Calculations on filled skutterudite CeOs4P12 with DFT-PBE yield an average volume per atom of 15.7 Å3/atom.

Calculations on FeBr2 [P-3m1] with BLYP (remark: it relaxed far from the starting structure) yield an average volume per atom of 46.5 Å3/atom. In experiments on it, the volume is 25.63 Å³/atom (293 K, diffraction).

Calculations on L12 ScRh3 with DFT-PBEsol yield an average volume per atom of 14.5 Å3/atom. In the lab, it shows a volume of 14.83 Å³/atom (diffraction).

Calculations on ottemannite ditin trisulfide with DFT-PBEsol yield an average volume per atom of 22.9 Å3/atom. Measurements on Sn2S3 (Pnma) find a volume of 23.28 Å³/atom (diffraction).